With TPSS, we obtain for Si3C4 (C2/m) (on the lattice of Ge3C4) a calculated E$_{g}$ of 1.10 eV.
Calculations on Rb2K2MgP2 (R-3m) with DFT (PBEsol) yield a frequency of the lowest Γ-point optical mode (negative values denote imaginary frequencies) of 42.59 cm-1.
With r2SCAN meta-GGA, we obtain for indium monobismuthide (InBi) (Fm-3m) a volume of 30.7 A^3/atom. In the lab, InBi (P4/nmm) shows a volume of 29.88 Å³/atom (diffraction).
Calculations on In$_{4}$Ga$_{2}$N$_{3}$As$_{3}$ (P3m1) (+2.25% (0001) biaxial strain, out-of-plane dimension fixed) with HSE06 hybrid DFT yield an electronic DOS in a window of about ±0.4 eV centered on the Fermi energy of 0.086 states/eV per atom.